Simulation summary

| Compound | Space group | Case | Method | Result | experimental value |
|---|---|---|---|---|---|
| Sr4Te3 | R-3m | P = 2 GPa | r2SCAN meta-GGA | atomic volume 38.9 Å³ per atom | - |
| half-Heusler HfRhAs | F-43m | - | MS2 | harmonic mean of the directional hole effective masses 0.264 m0 | - |
| Ag4CaP2 | Cmmm | biaxially strained by +1.6% in the (001) plane | MS-B86bl | calculated band gap Eg 0.00 eV | - |
| Al2CuNaSe4 | I-4 | - | r2SCAN meta-GGA | enthalpy of formation -0.94 eV/atom | - |
| Cs3F2Br | P-3m1 | on the lattice of Cs3F2Cl | MGGAC | calculated min. direct gap 5.690 eV | - |
| Al3As4Ga2P | R3m | - | GGA-PBEsol | harmonic mean of the directional hole effective masses 0.183 m0 | - |
| CaCdCu4O6 | Pmm2 | biaxially strained by -3% in the (100) plane | PBEsol+DMFT | largest lasting magnetic moment of any d shell in the paramagnetic regime 0.837 μB; largest instantaneous d-shell magnetic moment 0.935 μB | - |
| Cd5STe4 | I-4 | - | Stillinger-Weber (force field) | softest optical mode frequency at q = 0 (negative if unstable) 73.66 cm⁻¹ | - |
| InP | P42/mnm | - | r2SCAN meta-GGA | D_calc 4.464 g/cm3; ⟨dNN⟩ 2.536 Å; lattice parameter a 7.199 Å; unit-cell edge length c 4.185 Å; d_min(In–any atom) 2.536 Å | InP (zincblende, F-43m): density 4.78 g/cm³ |
| SrAuSi2P3 | P21/m | - | GGA-PBEsol | harmonic mean of the directional hole effective masses 0.386 m0; VRH shear modulus G 20.48 GPa; polycrystalline Young's modulus (Hill) 53.26 GPa; frequency of the highest optical mode at Γ in the computed cell 502.1 cm⁻¹; isotropic Poisson ratio (VRH) 0.300; polycrystalline longitudinal sound velocity 3.862 km/s | - |
| alpha-SnS | Pnma | -2.25% biaxial strain in the (001) plane, other dimensions held | CAM-B3LYP | calculated band gap Eg 3.53 eV | unstrained SnS (Pnma): band gap 1.1 eV |
| elpasolite AlF6NaRb2 | - | - | r2SCAN meta-GGA | D_calc 3.947 g/cm3; ⟨dNN⟩ 2.094 Å; lattice parameter a 8.260 Å; mean distance d_avg of the 12 nearest atoms from the Rb site 2.930 Å | a = 8.291 Å (single crystal, 293 K, single-crystal X-ray diffraction) |
| Al4NP2Sb | P-4m2 | - | AM05 | atomic volume 19.0 Å³ per atom | - |
| PbS2 | Pa-3 | - | LC-ωPBE | calculated band gap Eg 5.76 eV | - |
| AsI6K2Tl | R3 | - | DFT-LDA | atomic volume 39.9 Å³ per atom | - |
| GeIrTi | P6_3/mmc | - | GGA-PBEsol | softest optical mode frequency at q = 0 (negative if unstable) 87.39 cm⁻¹; phonon contribution to the basal-plane electrical resistivity at 300 K 35.64 micro-ohm cm; phonon contribution to the c-axis resistivity at 300 K 10.07 micro-ohm cm; electron-phonon mass enhancement parameter λ 0.552; mean free path le of conduction electrons at 300 K 4.797 nm | GeIrTi (Pnma): electron–phonon coupling constant 0.48 (polycrystal, by McMillan's formula, McMillan formula from Tc and Debye temperature) |